Task: estimate the PBEsol+DMFT result for TaVMo2S6Se2 (Pm).
Answer: computed VBM–CBM gap 0.0 eV

Q: What does r2SCAN+D3(BJ)-ATM give for a neutral N vacancy (site 3 of 8) in InGa6AlN8 (P3m1) (48-atom cell) (remark: doubtful)?
A: The net spin magnetisation per cell is 0.442 Bohr magnetons and the largest on-site spin moment is 0.022 Bohr magnetons.

Q: What does N12 give for a neutral Al-on-La antisite in LaAl3Ge2 (P63/mmc) (48-atom cell, from the pure elements) (remark: doubtful: it includes the strain energy of another functional's geometry)?
A: The defect formation enthalpy ΔH$_{f}$ is 4.3 eV.

Task: estimate the mBEEF result for a (001)-oriented film of Au$_{3}$Ag$_{6}$In$_{2}$ (around 10 Å in thickness, indices relative to the ordered structure's axes, outermost Ag exchanged for Bi) (remark: doubtful).
Answer: workfunction 4.0 eV

Q: What does DFT-PBEsol give for a neutral Zr vacancy (site 1 of 2) in La$_{4}$Zr$_{3}$O$_{12}$ (R$\bar{3}$) (38 atoms/cell)?
A: The computed largest energy gap near the Fermi level is 3.459 eV and the computed energy separation between the highest filled and lowest empty states is 0.000 eV.

Q: What does DFT-HSE06 give for Ti$_{5}$InBi$_{2}$ (I4/mcm) (remark: doubtful: it includes the strain energy of another functional's geometry)?
A: The formation enthalpy is -0.2 eV per atom.

Task: estimate the r2SCAN+SOC result for Zr$_{4}$WZn$_{3}$ (P4/mmm) (remark: doubtful: it includes the strain energy of another functional's geometry).
Answer: formation enthalpy -0.2 eV per atom

Task: estimate the DFT-PBEsol result for zircon TbVO$_{4}$.
Answer: volume 13 A^3/atom
Measurements on it find a volume of 13.44 Å³/atom (diffraction).

Q: What does DFT-r2SCAN give for a substitutional Si impurity at the In site in BaInSnH (P3m1) (1 out of 9)?
A: The cell length a is 4.766 Å, the lattice constant c is 5.413 Å, the mean separation between the doped site and its nearest neighbour (NN) is 1.585 Å and the relative change in volume per atom is -1.008 %.

Q: What does DFT-PBEsol give for neutral O in an interstitial position in AuCu$_{2}$Sn$_{3}$ (P$\bar{3}$m1) (36 atoms/cell)?
A: The electronic density of states near the Fermi level (within about 0.4 eV) is 0.341 states/eV per atom.

Q: What does DFT-HSE06 give for Cs$_{2}$ZrCl$_{4}$Br$_{2}$(0 0 1) surface (C2/m) (thickness t = 12.2 Å)?
A: The computed VBM–CBM gap is 4.6 eV.

Q: What does MS2 give for ordered GaAlSTe$_{1.5}$Se$_{0.5}$ (P1) (remark: doubtful: it includes the strain energy of another functional's geometry)?
A: The ΔE$_{mix}$ vs. Cc GaAlSSe$_{2}$ and Cc GaAlSTe$_{2}$ is 9.889 meV/atom.

Q: What does HSEsol give for ordered Bi$_{2}$Te$_{2}$Se$_{0.5}$S$_{0.5}$ (P2/m)?
A: The computed VBM–CBM gap is 0.7 eV.

Q: What does DD-r2SCANH give for K2NaInBr4 (P2/m)?
A: The computed largest energy gap near the Fermi level is 4.948 eV and the computed energy separation between the highest filled and lowest empty states is 4.948 eV.

Task: estimate the r2SCAN+rVV10 result for Sb substituting for Si in FeAl3Si2 (Pbcn) (1 in 8).
Answer: substitutional energy 0.8 eV

Task: estimate the DFT-PBEsol result for Au$_{7}$Ag$_{5}$ (C2/m).
Answer: formation enthalpy -0.1 eV per atom

Q: What does r2SCAN+D3(BJ) give for a substitutional P impurity at the S site in HfSSe (P$\bar{1}$) (1 out of 12)?
A: The computed largest energy gap near the Fermi level is 0.928 eV and the computed energy separation between the highest filled and lowest empty states is 0.000 eV.

Q: What does v2-sregTM give for neutral N in an interstitial position in MnPd$_{14}$Ga (P4/mmm) (32 atoms/cell)?
A: The electronic density of states near the Fermi level (within about 0.4 eV) is 1.046 states/eV per atom, the near-E$_{F}$ spin polarization is -1.95 %, the net spin magnetisation per cell is 9.495 Bohr magnetons and the largest on-site spin moment is 3.948 Bohr magnetons.

Task: estimate the DFT-r2SCAN result for a substitutional Sb impurity at the Se site (site 1 of 2) in ScInSe$_{2}$ (R3m) (1 out of 26).
Answer: substitutional energy 2.1 eV

Q: What does SCAN+rVV10 give for Ti$_{2}$RhC (R$\bar{3}$m) (remark: doubtful: it includes the strain energy of another functional's geometry)?
A: The formation enthalpy is -0.9 eV per atom.

Q: What does HISS give for ordered Mg$_{0.5}$Cd$_{0.5}$S(0 1 0) surface (Pmc2$_{1}$) (thickness t = 14.1 Å)?
A: The E$_{vac}$ − E$_{VBM}$ is 7.4 eV.

Task: estimate the DFT-PBEsol result for a neutral O vacancy in Ba$_{2}$WInO$_{6}$ (Fm$\bar{3}$m) (30 atoms/cell).
Answer: electronic density of states near the Fermi level (within about 0.4 eV) 0.509 states/eV per atom

Q: What does DFT-PBEsol give for Zn$_{6}$S$_{2}$TeSe$_{3}$ (P1)?
A: The formation enthalpy is -0.7 eV per atom.

Q: What does DFT-HSE06 give for the (11-20) surface of Bi2SbTe (R-3m) (9.2 Å film)?
A: The workfunction is 4.2 eV.